Computed values

At the GGA-PBEsol level, Sr4Ca4Sn3Ge (Pm) shows a ρ of 3.962 g/cm^3, an average nearest-neighbor distance ⟨d_NN⟩ of 3.203 Å, an a-axis length of 8.247 Å, a lattice constant b of 5.081 Å, a c of 9.399 Å and a ∠(a, c) of the conventional cell of 90.67 degrees.

At the DFT-LDA level, Ga1 O7 P1 Sc2 (Cm, no. 8) shows a ρ of 3.901 g/cm^3, an average nearest-neighbor distance ⟨d_NN⟩ of 1.719 Å, an a-axis length of 6.492 Å, a lattice constant b of 8.499 Å, a c of 4.798 Å and a ∠(a, c) of the conventional cell of 103.3 degrees.

According to GGA-PBE, sinoite (Si2N2O) has a ρ of 2.733 g/cm^3, an average nearest-neighbor distance ⟨d_NN⟩ of 1.677 Å, an a-axis length of 8.966 Å, a lattice constant b of 5.548 Å, a c of 4.896 Å and a mean Si–neighbor distance (4 nearest neighbors) of 1.713 Å. As measured, it has a density of 2.84 g/cm³ (sinoite) and a = 8.891, b = 5.478, c = 4.83 Å (diffraction, on the paper's own axes).

According to GGA-PBEsol, Ta3SbO8F4 (Fmmm) has a ρ of 6.032 g/cm^3, an average nearest-neighbor distance ⟨d_NN⟩ of 1.938 Å, an a-axis length of 7.870 Å, a lattice constant b of 7.911 Å, a c of 15.36 Å and a mean Ta–neighbor distance (6 nearest neighbors) of 1.953 Å.

At the GGA-PBE level, N4 Nb1 O4 Ta3 (Cm, no. 8) shows a ρ of 7.616 g/cm^3, an average nearest-neighbor distance ⟨d_NN⟩ of 1.954 Å, an a-axis length of 13.15 Å, a lattice constant b of 3.887 Å, a c of 6.766 Å and a ∠(a, c) of the conventional cell of 107.7 degrees.

At the GGA-PBE level, In6Al2Te7S (Amm2) shows a ρ of 5.484 g/cm^3, an average nearest-neighbor distance ⟨d_NN⟩ of 2.853 Å, an a-axis length of 6.915 Å, a lattice constant b of 12.07 Å, a c of 12.11 Å and a mean Al–neighbor distance (4 nearest neighbors) of 2.670 Å.

At the GGA-PBEsol level, B12 C2 Ge1 (Cm, no. 8) shows a ρ of 3.127 g/cm^3, an average nearest-neighbor distance ⟨d_NN⟩ of 1.655 Å, an a-axis length of 8.900 Å, a lattice constant b of 5.701 Å, a c of 5.568 Å and a ∠(a, c) of the conventional cell of 121.7 degrees.

According to GGA-PBE, Nb1 O14 Ta1 Y6 (C2/m, no. 12) has a ρ of 5.812 g/cm^3, an average nearest-neighbor distance ⟨d_NN⟩ of 2.102 Å, an a-axis length of 10.54 Å, a lattice constant b of 7.447 Å, a c of 7.509 Å and a ∠(a, c) of the conventional cell of 90.02 degrees.

According to GGA-PBEsol, La4N3H2F (P2/m) has a ρ of 6.141 g/cm^3, an average nearest-neighbor distance ⟨d_NN⟩ of 2.433 Å, an a-axis length of 6.065 Å, a lattice constant b of 3.959 Å, a c of 6.970 Å and a ∠(a, c) of the conventional cell of 91.64 degrees.

According to GGA-PBEsol, Cu1 Li2 S4 V1 (P-42m, no. 111) has a ρ of 2.282 g/cm^3, an average nearest-neighbor distance ⟨d_NN⟩ of 2.254 Å, an a-axis length of 5.935 Å, a c of 5.302 Å, a mean Cu–neighbor distance (4 nearest neighbors) of 2.274 Å and a mean Li–neighbor distance (4 nearest neighbors) of 2.457 Å.

According to GGA-PBE, Ru3 Si2 V1 Zr3 (P-62m, no. 189) has a ρ of 7.735 g/cm^3, an average nearest-neighbor distance ⟨d_NN⟩ of 2.606 Å, an a-axis length of 6.621 Å, a c of 3.867 Å, a mean Si–neighbor distance (9 nearest neighbors) of 2.684 Å and a mean V–neighbor distance (9 nearest neighbors) of 2.645 Å.

At the GGA-PBEsol level, Hg1 Mg1 S2 Se2 Zn2 (Ima2, no. 46) shows a ρ of 5.183 g/cm^3, an average nearest-neighbor distance ⟨d_NN⟩ of 2.407 Å, an a-axis length of 8.063 Å, a lattice constant b of 8.103 Å, a c of 11.33 Å and a mean Zn–neighbor distance (4 nearest neighbors) of 2.411 Å.